DFT results

Compound & Symmetry & Functional & Volume [Å³ per atom] & measured \\
\hline
SbXeF$_{9}$ & #1 & DFT (r2SCAN) & 16.2 & - \\
Al$_{2}$Se$_{3}$ & #9 & r2SCANh & 25.2 & volume 24.63 Å³/atom (diffraction) \\
MgTe$_{2}$ & #113 & rev-vdW-DF2 & 31.6 & MgTe2 (Pa-3): volume 28.89 Å³/atom (diffraction) \\
HfTaIr$_{6}$ & #123 & DFT (r2SCAN) & 15.1 & - \\